Computed values

HSE06@PBE run on AlGa3H12 [R-3m] finished: calculated bandgap = 1.66 eV
DFT-PBEsol run on rock-salt TaC [Fm-3m], (110) surface, 4.7 Å film finished: calculated bandgap = 0.00 eV
HSE06+D3(BJ)-ATM run on Sc2InN3 (10-10) surface [P-3m1], slab thickness = 8.4 Å finished: calculated bandgap = 0.76 eV
DFT-PBE run on Cs2PtC2 [P-3m1] finished: calculated bandgap = 1.18 eV
DFT-r2SCAN run on GeSnSi2O8 [P2/m] finished: calculated bandgap = 3.40 eV
PBE+SOC run on body-centered cubic gold (111) surface, slab thickness = 3.7 Å finished: calculated bandgap = 0.00 eV; vs measured: bulk Au (phase not stated): band gap = 0 eV (a metal, no gap)
DFT-PBE run on AlB2-type yttrium diboride (11-20) surface, slab thickness = 8.2 Å finished: calculated bandgap = 0.00 eV; vs measured: bulk YB2 (P6/mmm): band gap = 0 eV (metallic, no gap)
revPBE+D3(BJ) run on BaZn2As2 [Pnma] (remark: doubtful: so small a gap may close between the k-points) finished: calculated bandgap = 0.06 eV; vs measured: BaZn2As2 (tetragonal ThCr2Si2-type (beta), I4/mmm): band gap = 0.23 eV (ceramic, four-probe dc conductivity)